Calculated properties

Q: What does r2SCAN give for ScRhAs in Pnma, #62?
A: The calculated band gap is 0.00 eV.

Task: estimate the r²SCAN+U result for LiMgMoF6 in Cm.
Answer: net spin moment 0.00 μB per atom

Q: What does r2SCAN give for CrNiRh in C2/c, #15?
A: The crystallographic density D$_x$ is 9.52 g/cm3, the energy above the lowest-energy combination of other phases is 60 meV/atom, the atomization energy per atom is 4.57 eV per atom and the density of states at the Fermi level is 1.02 per eV per atom.

Task: estimate the r2SCAN result for Ba4SnTeS4 in Pmn21.
Answer: E$_{form}$ -1.98 eV per atom

Task: estimate the r2SCAN result for TaMn$_6$Ir$_6$ in Cmmm, #65.
Answer: maximum on-site magnetic moment 3.76 μB, volume magnetization μ$_{0M}$ 0.00 T, absolute value of the spin polarization at E$_F$ 0.0 % and energy by which FM order is favored over the best competing order -387.7 meV per magnetic atom

Task: estimate the r²SCAN+rVV10 result for AgNiBr$_3$ in R$\bar{3}$, #148.
Answer: maximum on-site magnetic moment 1.52 μB, volume magnetization μ$_{0M}$ 0.00 T and energy by which FM order is favored over the best competing order -4 meV per magnetic atom

Task: estimate the r2SCAN result for NbMnCo$_2$ in Fm$\bar{3}$m, #225.
Answer: maximum on-site magnetic moment 3.57 μB, volume magnetization μ$_{0M}$ 1.33 T, absolute value of the spin polarization at E$_F$ 87 % and energy by which FM order is favored over the best competing order 100.2 meV per magnetic atom

Q: What does r2SCAN give for Sr$_2$MnScO$_6$ in Fm$\bar{3}$m, #225?
A: The E$_{form}$ is -2.89 eV per atom.

Task: estimate the r2SCAN result for Li$_2$TaN$_2$ in P$\bar{3}$m1, #164.
Answer: crystallographic density D$_x$ 8.02 g/cm3, atomization energy per atom 5.14 eV per atom and density of states at the Fermi level 0.222 per eV per atom

Q: What does PBE give for FeCoAs in P-62m?
A: The mean atomic volume is 12.4 Å3/atom.

Task: estimate the r2SCAN result for bracewellite (chromium(III) oxyhydroxide).
Answer: G 91 GPa and modulus of elasticity in tension 225 GPa

Q: What does HSE06 give for LuGaO$_3$ in P6$_3$/mmc, #194?
A: The calculated minimum vertical gap between the valence and conduction bands is 4.54 eV and the crystallographic density D$_x$ is 8.12 g/cm3.
Experiment gives LuGaO3 (phase not stated) a density of 8.8 g/cm³.

Task: estimate the PBE result for KCuS in Pnma, #62.
Answer: mean atomic volume 30.4 Å3/atom

Q: What does r2SCAN give for huanzalaite (magnesium wolframate)?
A: The mean atomic volume is 10.9 Å3/atom.
As measured, MgWO4 (P2/c) has a volume of 10.98 Å³/atom (diffraction).

Q: What does r²SCAN+rVV10 give for Cs2NaSbCl6 double perovskite in Fm-3m?
A: The E$_{form}$ is -1.87 eV per atom.

Q: What does r2SCAN give for MnVO$_3$-II (remark: the magnetic order is undecided)?
A: The maximum on-site magnetic moment is 4.01 μB, the volume magnetization μ$_{0M}$ is 1.43 T, the absolute value of the spin polarization at E$_F$ is 100 % and the energy by which FM order is favored over the best competing order is 1 meV per magnetic atom.

Q: What does r2SCAN give for Ti$_5$Ga$_3$ in P6$_3$/mcm, #193?
A: The mean atomic volume is 16.4 Å3/atom.
Measurements on it find a volume of 16.55 Å³/atom (diffraction).

Q: What does r²SCAN+U give for CoFe$_3$O$_6$ in C2, #5?
A: The mean atomic volume is 10.0 Å3/atom.

Task: estimate the r2SCAN result for Li$_2$PtS$_3$ in C2/m, #12.
Answer: calculated minimum vertical gap between the valence and conduction bands 1.64 eV

Q: What does r²SCAN+U give for Mn$_2$TeO$_6$ in P2$_1$/c, #14?
A: The mean atomic volume is 10.8 Å3/atom.

Task: estimate the PBE result for Cs$_3$GaF$_6$ in Fm$\bar{3}$m, #225.
Answer: E$_{form}$ -2.77 eV per atom

Task: estimate the r²SCAN+rVV10 result for ThSeS in P$\bar{6}$2m, #189.
Answer: crystallographic density D$_x$ 8.08 g/cm3, energy above the lowest-energy combination of other phases 17 meV/atom and atomization energy per atom 6.28 eV per atom

Task: estimate the r2SCAN result for Ta$_2$OsAl in Fm$\bar{3}$m, #225.
Answer: crystallographic density D$_x$ 14.93 g/cm3, energy above the lowest-energy combination of other phases 396 meV/atom, atomization energy per atom 6.97 eV per atom and density of states at the Fermi level 1.00 per eV per atom

Q: What does r2SCAN give for Pt$_5$CuGa$_2$ in I4/mmm, #139 (non-spin-polarized)?
A: The mean atomic volume is 14.5 Å3/atom.